We ran r2SCAN on Sr$_{4}$CoFeN$_{4}$ in Pnma and found that its V/N is 18.1 Å³/atom.

When Zr$_{2}$PtSb$_{4}$ in P2$_{1}$/m is calculated with r2SCAN+rVV10, the V/N is 22.8 Å³/atom.

When Cd$_{2}$BiBr in I$\bar{4}$2d (spin polarisation off) is calculated with r2SCAN+rVV10, the V/N is 35.6 Å³/atom.

We ran r2SCAN on Ca$_{2}$Zr$_{4}$MnZnAs$_{7}$ in R3m and found that its V/N is 21.4 Å³/atom.

We ran r2SCAN+rVV10 on ZnAl$_{2}$SnO$_{6}$ in P1 and found that its V/N is 10.2 Å³/atom.

We ran r2SCAN on ReIrAl$_{4}$ in Cmmm and found that its V/N is 14.0 Å³/atom.

We ran r2SCAN+rVV10 on Ca2ScAsS2 in I4/mmm and found that its V/N is 21.9 Å³/atom.

We ran r2SCAN on C1 Fe2 Si1 Tb1 in Cmcm, No. 63 and found that its V/N is 13.6 Å³/atom.

When NiCrO3 in R3c is calculated with r2SCAN+U, the V/N is 9.4 Å³/atom.

When Co$_{3}$TiS$_{5}$ in P$\bar{3}$m1 is calculated with r2SCAN+rVV10, the V/N is 14.8 Å³/atom.

When cupric oxide in P4$_{2}$/mmc is calculated with r2SCAN, the V/N is 10.8 Å³/atom. Experiment gives CuO (C2/c) a volume of 10.13 Å³/atom (diffraction).

We ran r2SCAN on CaPd$_{5}$C$_{3}$ in P3 and found that its V/N is 14.1 Å³/atom.

We ran r2SCAN+U on Co$_{2}$InAlO$_{6}$ in P2$_{1}$/c and found that its V/N is 9.4 Å³/atom.

We ran r2SCAN+rVV10 on Li$_{2}$MgAs$_{2}$ in P31m and found that its V/N is 18.0 Å³/atom.

We ran r2SCAN on Li$_{3}$In$_{3}$Bi$_{2}$ in R$\bar{3}$m and found that its V/N is 27.4 Å³/atom.

When Ni$_{3}$TiO$_{5}$ in P6$_{3}$/mmc is calculated with r2SCAN+U, the V/N is 11.3 Å³/atom.

We ran r2SCAN+rVV10 on Hf$_{2}$TeO$_{6}$ in P2$_{1}$/c and found that its V/N is 12.3 Å³/atom.

When LiSi$_{3}$BO$_{8}$ in P1 is calculated with r2SCAN, the V/N is 11.4 Å³/atom.

When Ba2CuTaTe5 in P1 is calculated with r2SCAN, the V/N is 37.5 Å³/atom.

We ran r2SCAN on Ti2VAl in Fm-3m (no spin) and found that its V/N is 15.6 Å³/atom.

When Si2CO2 in P21 is calculated with r2SCAN+rVV10, the V/N is 11.7 Å³/atom.

When Sc$_{4}$CS$_{3}$ in Pnnm is calculated with r2SCAN, the V/N is 16.6 Å³/atom.

When Sc$_{2}$Si$_{5}$Sb$_{3}$ in P3m1 is calculated with r2SCAN+rVV10, the V/N is 23.7 Å³/atom.

We ran r2SCAN on Ta$_{4}$Ge in P2 and found that its V/N is 17.5 Å³/atom.